Computed values

[r2SCAN] C2Ga2Ta3 in P-3m1, no. 164: crystallographic density D_x = 11.84 g/cm³, signed distance to the hull of all other phases (positive above) = 15 meV atom⁻¹, atomization energy per atom = 6.93 eV per atom, Fermi-level density of states = 0.25 per eV per atom
[r2SCAN] Nb3OOs(310) slab in Im-3, no. 204: surface energy γ = 1.89 J/m^2
[r2SCAN] Ba3I3LiSiTe4(20-21) slab in P63, no. 173: surface energy γ = 0.30 J/m^2
[r2SCAN] Hf5N5Sc in C2/m, no. 12: theoretical bandgap = 0.00 eV
[G0W0@r2SCAN] CaCdGe2N4 in I-4, no. 82, against: water: theoretical G0W0 band gap = 2.81 eV
[r2SCAN] MgMo2O9Zn2 in P21/m, no. 11: mean atomic volume = 14.6 Å³/atom
[r2SCAN] Cu3O8Ti3 in P4332, no. 212, neutral O vacancy, O-rich: formation energy = 3.45 eV
[HSE06] AuBi12O28Ta3 in P1, no. 1: heat of formation = -1.45 eV per atom
[r2SCAN] AlAuBe in F-43m, no. 216: mean atomic volume = 16.1 Å³/atom
[HSE06] Sr5CaSi2O10 in C2/c: net spin moment = 0.00 μB per atom
[DD-r2SCANH with spin-orbit coupling] MgHgSi2P4 in I-4: theoretical bandgap = 2.27 eV
[r2SCAN+rVV10] GeS5Sc7 in Cmcm, no. 63: crystallographic density D_x = 3.80 g/cm³, signed distance to the hull of all other phases (positive above) = 15 meV atom⁻¹, atomization energy per atom = 5.61 eV per atom, Fermi-level density of states = 0.59 per eV per atom
[r2SCAN+D4] Hf3Te2 in I4/mmm, no. 139: heat of formation = -0.70 eV per atom
[HSEsol] Ag14Ga7In6IrO28 in P-3, no. 147: theoretical bandgap = 1.25 eV
[r2SCAN+rVV10] H2LiO4V in P1, no. 1: heat of formation = -1.94 eV per atom
[r2SCAN] Pd7Se2 in P21/c: G = 33 GPa, Young's modulus E = 92 GPa
[RPBE] Mo3B2 in P4/mbm, (201) surface (remark: on (201), O next to Mo, H to B and Mo): E_a(H2O(g) dissociative adsorption, RPBE) = 0.26 eV, RPBE energy barrier for H2O dissociation from the molecularly adsorbed state = 0.70 eV, transition-state energy E_TS for dissociative adsorption of H2O with the RPBE functional = 0.26 eV, DFT-RPBE energy of side-by-side H2O dissociation products = -1.19 eV
[r2SCAN+rVV10] As3In3Mg2Te2 in Imm2, no. 44: bulk modulus B_0 = 50 GPa
[r2SCAN+rVV10] Hf3Te4(12-30) slab in P63/m, no. 176 (remark: perhaps lowered by a distortion): surface energy γ = 0.85 J/m^2
[r2SCAN] Ac2OSn in Cmcm, no. 63: G = 30 GPa, Young's modulus E = 77 GPa
[PBEsol ΔSCF, scaled to measurement] Cl8Rb2Sr3 in C2/m, no. 12: predicted lowest Ce³⁺ 4f → 5d excitation energy = 3.61 eV
[r2SCAN] B5PbZr3 in P-3m1, no. 164: net spin moment = 0.00 μB per atom
[r2SCAN+rVV10] Ba2Bi2FIn(100) slab in P42/mcm, no. 132: surface energy γ = 0.50 J/m^2
[r2SCAN+rVV10] Si3C3H in R-3m: mean atomic volume = 10.2 Å³/atom
[PBEsol] MgPd3Te6 in P-31m: net spin moment = 0.00 μB per atom
[r2SCAN] Co7Ge4Ti4 in Fd-3m, no. 227: mean atomic volume = 12.7 Å³/atom
[r2SCAN] Sc2ReB3 in Cmcm: heat of formation = -0.59 eV per atom
[r2SCAN] As2Co2CsNi4Si4Th2 in I4/mmm, no. 139 (remark: the magnetic order is undecided): net spin moment = 0.12 μB per atom
[r2SCAN] O6Rb3ScTe in R-3c, no. 167: heat of formation = -2.08 eV per atom
[HSE06] Sr2GeO4 in I4/mmm: theoretical minimum direct energy gap = 5.06 eV, theoretical band gap with SOC = 4.65 eV
[r2SCAN] B5SbSc3 in P-3m1, no. 164: crystallographic density D_x = 4.48 g/cm³, atomization energy per atom = 5.86 eV per atom, Fermi-level density of states = 0.349 per eV per atom
[r2SCAN] LaO3 in Cmcm, no. 63: crystallographic density D_x = 5.76 g/cm³, signed distance to the hull of all other phases (positive above) = 59 meV atom⁻¹, atomization energy per atom = 5.42 eV per atom